crystal; space group; case; theory; remark; result; measured
K2Li2ZrSe4; #21; -; CAM-B3LYP; -; computed band gap Eg 6.00 eV; -
LuTeCl; P4/nmm; -; GGA-PBEsol; doubtful; orientationally averaged effective hole mass (harmonic average) 0.304 mₑ; -
InGaSSe; #160; -1% biaxial strain in the (0001) plane; r2SCAN+D3(BJ); -; cell volume per atom 24.8 Å³ per atom; -
calcium magnesium oxide; #59; +2.4% biaxial strain in the (001) plane; HSE; -; computed minimum direct energy gap 5.571 eV; -
ScHfN2; P63/mmc; -; r²SCAN; -; "calculated density 9.028 g/cm^3; average nearest-neighbor distance 2.242 angstrom; lattice parameter along the a axis 3.174 angstrom; length of lattice vector c 10.60 angstrom; shortest Sc nearest-neighbor distance 2.304 angstrom"; -
Cu3Sb; I4/mmm; -; GGA-PBEsol; -; cell volume per atom 14.2 Å³ per atom; -
ZrNi5; #65; +1.6% uniaxial strain along [010]; EAM (force field); -; cell volume per atom 12.1 Å³ per atom; -
HgO; Pmmn; -; r2SCAN0; -; computed band gap Eg 2.42 eV; HgO (Pnma): band gap 2.21 eV (300 K)
IrSi2; #140; -; GGA-PBEsol; -; "stiffness matrix element C33 437.9 GPa; stiffness matrix element C44 49.86 GPa; isotropic Poisson ratio (VRH) 0.330; polycrystalline longitudinal sound velocity 5.802 km s⁻¹; shear sound speed (polycrystalline) 2.925 km s⁻¹; Debye temperature from elastic constants 403.5 K"; -
chalcopyrite magnesium silicon arsenide; #122; -; HSE; -; computed band gap Eg 1.81 eV; optical gap 1.83 eV (at an unstated temperature)
Al3B2As5; Imm2; -3% biaxial strain in the (100) plane; GGA-PBEsol; without LO-TO splitting; highest Γ-point phonon frequency 658 1/cm; -
SnGeSeTe; #160; +3% biaxial strain in the (0001) plane; GGA-PBEsol; -; cell volume per atom 27.1 Å³ per atom; -